We ran r2SCAN+rVV10 on MgFeO2(OH) (space group P-3m1, no. 164) and found that its largest atomic magnetic moment is 3.52 Bohr magnetons, its μ_0M_s is 0.00 T and its E(lowest non-FM order) − E(FM) is -277 meV per magnetic atom. When Na2Pt9Tl8 (space group P6/mmm, no. 191) is calculated with DFT-r2SCAN, the atomic volume is 20.8 Å³ per atom. When Ag2HgGeTe4 (space group I-4, no. 82) is calculated with r2SCAN+rVV10, the ΔH_f is -0.09 eV/atom. We ran DFT-r2SCAN on Gd2LuAlS6 (space group P21/c, no. 14) and found that its density ρ is 5.56 g/cm³, its energy relative to competing phases is 22 meV per atom and its crystal binding energy relative to isolated atoms is 5.42 eV/atom. We ran DFT-PBE on β-Li3PO4 (space group Pmn21) and found that its computed minimum vertical gap between the valence and conduction bands is 6.01 eV. As measured, Li3PO4 (Pnma) has an optical gap of 8.16 eV (single crystal, 293 K, optical absorption edge at K = 100 cm-1). When Tl3SbS3 (space group R3m) is calculated with DFT-HSE06, the computed minimum vertical gap between the valence and conduction bands is 1.93 eV. We ran r2SCAN+D4 on SbAs3TeS5 (space group P21) and found that its ΔH_f is -0.15 eV/atom. When YMgPt2 (space group Fm-3m, no. 225) is calculated with DFT-r2SCAN, the shear elastic modulus is 22 GPa and the Young's modulus is 63 GPa. We ran r2SCAN+rVV10 on Cs2NaPdCl6 (space group I4/mmm, no. 139) and found that its ΔH_f is -1.71 eV/atom. When delafossite CuTaN2 is calculated with DFT-r2SCAN, the bulk modulus B_0 is 220 GPa. When Fe3CrO6 (space group Cm, no. 8) is calculated with r2SCAN+U, the ΔH_f is -1.81 eV/atom. We ran DFT-HSE06 on PbBiO2I (space group P4/mmm) and found that its computed minimum vertical gap between the valence and conduction bands is 2.08 eV and its density ρ is 8.47 g/cm³. When BaCdZn (space group Imm2, no. 44) is calculated with DFT-r2SCAN, the atomic volume is 28.8 Å³ per atom. We ran DFT-r2SCAN on Gd2CuSb2 (space group P63/mmc, no. 194) and found that its ΔH_f is -1.02 eV/atom. When CrCl3 (space group R-3c, no. 167) is calculated with DFT-PBE, the ΔH_f is -1.04 eV/atom. In experiments on CrCl3 (phase not stated), the formation enthalpy is -556.5 kJ/mol, or -1.442 eV/atom (298 K). When Lu6Mn2Fe (space group P-62m, no. 189) is calculated with DFT-r2SCAN, the density ρ is 9.46 g/cm³, the energy relative to competing phases is 89 meV per atom, the crystal binding energy relative to isolated atoms is 4.08 eV/atom and the density of states at the Fermi level is 0.93 per eV per atom. We ran DFT-PBE on YRh3 (space group Pm-3m, no. 221) and found that its atomic volume is 16.5 Å³ per atom. We ran DFT-PBE on LaGeTe (space group P4/nmm, no. 129) and found that its density ρ is 6.46 g/cm³, its energy relative to competing phases is 176 meV per atom, its crystal binding energy relative to isolated atoms is 4.41 eV/atom and its density of states at the Fermi level is 0.85 per eV per atom. We ran DFT-r2SCAN on BaNi3O6 (space group P-31m, no. 162) and found that its density ρ is 5.30 g/cm³, its energy relative to competing phases is 19 meV per atom and its crystal binding energy relative to isolated atoms is 4.80 eV/atom. We ran r2SCAN+rVV10 on PdRe2O8 (space group C2/m, no. 12) and found that its magnetic moment is 0.00 μ_B/atom. When MnPdGa4 (space group P4/nbm, no. 125) is calculated with DFT-r2SCAN, the largest atomic magnetic moment is 3.70 Bohr magnetons, the μ_0M_s is 0.00 T, the magnitude of the spin polarisation P at the Fermi energy is 0.0 % and the E(lowest non-FM order) − E(FM) is -33 meV per magnetic atom. We ran r2SCAN+rVV10 on CaAlC3 (space group P6/mmm, no. 191) and found that its atomic volume is 14.2 Å³ per atom. We ran DFT-PBE on ScCr2Te4 (space group C2/m, no. 12) and found that its ΔH_f is -0.51 eV/atom. When Ba2CdTl2Pb (space group P3m1, no. 156) is calculated with DFT-r2SCAN, the atomic volume is 34.3 Å³ per atom. When MgV2H7 (space group I4mm, no. 107) is calculated with DFT-r2SCAN, the density ρ is 3.41 g/cm³, the energy relative to competing phases is 46 meV per atom, the crystal binding energy relative to isolated atoms is 2.94 eV/atom and the density of states at the Fermi level is 0.02 per eV per atom. When MnThSe3 (space group Cmcm, no. 63) is calculated with DFT-r2SCAN, the shear elastic modulus is 34 GPa and the Young's modulus is 87 GPa. We ran r2SCAN+U on LiYMo3O8 (space group P3m1, no. 156) and found that its magnetic moment is 0.00 μ_B/atom. When Y2NiFeO6 (space group P21/c, no. 14) is calculated with r2SCAN+U, the computed band gap is 0.00 eV. When AgLuTe2 (space group P3m1) is calculated with DFT-r2SCAN, the density ρ is 7.22 g/cm³, the energy relative to competing phases is 25 meV per atom and the crystal binding energy relative to isolated atoms is 3.92 eV/atom. Experimentally, it has a density of 8.06 g/cm³ (trigonal, CuScS2 type, X-ray). When U3B2N3 (space group Cmmm, no. 65) is calculated with DFT-r2SCAN, the density ρ is 12.64 g/cm³, the energy relative to competing phases is 22 meV per atom, the crystal binding energy relative to isolated atoms is 6.67 eV/atom and the density of states at the Fermi level is 0.56 per eV per atom. When RbKO (space group R-3m, no. 166) is calculated with DFT-r2SCAN, the density ρ is 3.29 g/cm³, the energy relative to competing phases is 4 meV per atom and the crystal binding energy relative to isolated atoms is 2.59 eV/atom. When CaLuAlO4 (space group C2/m, no. 12) is calculated with DFT-r2SCAN, the computed minimum vertical gap between the valence and conduction bands is 5.04 eV.